Within PBEsol+DMFT at 600 K with a fixed double counting, Li2Cr3Ni9P7 (P-6) (double counting: fixed, kelvin: 600) is found to have a spectral weight on magnetic ions normalised to the total at the poorer edge of the DMFT energy gap, assigned 0 if there is no gap or a broad band sets it of 0.0 %.

Ra2MnSiO6 (P21) was studied in r2SCAN+U, where its max. atomic moment equals 2.55 Bohr magnetons, its magnetization equals 0.00 T and its FM stabilisation energy against the most favourable competing order equals -110 meV per magnetic atom.

Within r2SCAN+U, ZnMnFe4O8 (Cm) is found to have a calculated band-gap energy of 0.36 eV.

Within r2SCAN+rVV10 with independent particles and HSE06's gap, at long wavelengths, Mg2CoH5 (I4mm) (gap: HSE06, wavelength: 589, thickness: 500) is found to have an index of refraction n(λ → ∞) at the independent-particle level of 2.45 and a static birefringence Δn (IPA) of 0.305.

BeTh3O7 (C2221) was studied in r2SCAN, where its calculated minimum direct band gap equals 4.35 eV.

CeScPSe (R3m) was studied in PBE, where its incompressibility equals 75 GPa.

Within r2SCAN, Ba4PbBiO8 (Cmmm) is found to have a magnetic moment of 0.00 μB/atom.

Within PBE, HoOsB2 (Pnma) (remark: 4f moments left out) is found to have a magnetic moment of 0.00 μB/atom.

SrPbP2Se6 (P-1) was studied in r2SCAN+rVV10, where its cell volume per atom equals 26.4 Å3/atom.

LaYFe4 (F-43m) was studied in r2SCAN, where its max. atomic moment equals 2.63 Bohr magnetons, its magnetization equals 0.91 T, its abs(P(EF)) equals 78 % and its FM stabilisation energy against the most favourable competing order equals 58 meV per magnetic atom.

HgBrF (Pnma) was studied in HSEsol, where its formation energy per atom equals -1.03 eV per atom.

LuAgTe2 (R-3m) was studied in r2SCAN+rVV10, where its magnetic moment equals 0.00 μB/atom.

AgIn5Se8 (P-42m) was studied in r2SCAN, where its magnetic moment equals 0.00 μB/atom.

Within HSE06+D3, SrHBr (P4/nmm) is found to have a cell volume per atom of 20.6 Å3/atom. When it is measured, the volume is 21.99 Å³/atom (diffraction).

Th2VS5 (Pbam) was studied in r2SCAN, where its modulus of rigidity equals 41.5 GPa and its Young's modulus (Y) equals 106 GPa.

CoIBr (I212121) was studied in r2SCANh, where its magnetic moment equals 0.00 μB/atom.

Within HSE06, Ra2AcBiO6 (Fm-3m) is found to have a formation energy per atom of -2.27 eV per atom.

Within r2SCAN, SrCu2ZnO4 (P4/mmm) is found to have a max. atomic moment of 0.50 Bohr magnetons, a magnetization of 0.00 T, an abs(P(EF)) of 0.0 % and a FM stabilisation energy against the most favourable competing order of -59 meV per magnetic atom.

SnGe2Se6 (Fdd2) was studied in HSEsol, where its calculated band-gap energy equals 2.53 eV.

defect pyrochlore RbNiCrF6 (Imma) was studied in r2SCAN+U, where its calculated band-gap energy equals 3.26 eV.

UNbO4Cl2 (P-1) was studied in r2SCAN+rVV10, where its incompressibility equals 35 GPa.

AgCrSe2 (R3m) (element: Cr) was studied in r2SCAN+U+V (U and V by linear response), where its largest atomic magnetic moment from r²SCAN+U+V equals 3.34 Bohr magnetons.

MnZn3 (P4/mmm) was studied in PBE, where its calculated band-gap energy equals 0.00 eV.

Within r2SCAN+U+rVV10, RbMnTi2O6 (C2/m) is found to have a cell volume per atom of 13.7 Å3/atom.